When the rubidium cadmium arsenide Rb5Cd2As3 in I4/mmm, no. 139 is calculated with PET-OMat-S (machine-learned potential) (remark: without LO-TO splitting), the highest phonon wavenumber at q = 0 (without LO–TO splitting) is 137 cm-1. We ran DFT (LDA) on a sheet of titanium dioxide and found that its EA is 5.8 eV. When anatase hafnium oxide in I41/amd, no. 141 is calculated with MACE-MPA-0+D3(BJ) (machine-learned potential), the average volume per atom is 14 Å³ per atom. Experiment gives HfO2 (P21/c) a volume of 11.53 Å³/atom (diffraction). We ran PET-OMat-S (machine-learned potential) on AuCuSn2 intermetallic in Pnnm, no. 58 (biaxially strained by +1.5% in the (100) plane) and found that its energy relative to the unstrained structure is 3.884 meV/atom and its average in-plane stress (tensile positive) is 1.961 GPa. When rocksalt scandium nitride in Fm-3m, no. 225 (biaxially strained by -2.25% in the (001) plane) is calculated with PET-MAD-S 1.6 (machine-learned potential) (remark: without LO-TO splitting), the highest phonon wavenumber at q = 0 (without LO–TO splitting) is 431 cm-1. In the lab, ScN (Fm-3m) shows a highest zone-centre phonon of 340.7 cm⁻¹ (film, spectroscopic ellipsometry). When a sheet of tungsten disulfide (uniaxially strained in-plane by +1.5%, normal to a shortest lattice vector) is calculated with DFT (PBE), the cell parameter a is 3.192 Å, the unit-cell parameter b is 5.809 Å, the mean distance to the closest neighbouring atom is 2.427 Å, the distance between the outermost atomic planes is 3.482 Å, the minimum first-shell distance around W is 2.402 Å and the longest W bond length in the first coordination shell is 2.794 Å. We ran DFT (PBEsol) on MnZn3 intermetallic in P63/mmc, no. 194 and found that its mean density of states in a window of roughly ±0.2 eV centred on EF is 0.429 states/eV per atom, its spin polarization around the Fermi energy is -18.33 % and its maximum local spin moment is 3.023 Bohr magnetons. Experiment gives MnZn3 (α) an ordered moment of 2.5 μB (for Mn, neutron diffraction). We ran GW (G0W0 from LDA) on the sodium lithium antimonide NaLi2Sb in Fm-3m, no. 225 and found that its calculated energy gap is 1.3 eV. We ran HSEsol on the vanadium niobium oxide VNbO4 in I-4m2, no. 119 and found that its maximum local spin moment is 1.523 Bohr magnetons. We ran MACE-MPA-0 (machine-learned potential) on the vanadium iron boride VFeB8 in P2/m, no. 10 (remark: without LO-TO splitting) and found that its highest phonon wavenumber at q = 0 (without LO–TO splitting) is 885 cm-1. When Hg3ZnS2Se2 in Cm, no. 8 (in the Cd3ZnS2Se2 lattice) is calculated with DFT (LDA), the calculated energy gap is 0.0 eV. When Co2SiO4 in Fd-3m (-1.5% biaxial strain in the (001) plane) is calculated with DFT (PBE) (remark: doubtful), the average in-plane stress (tensile positive) is -5.240 GPa.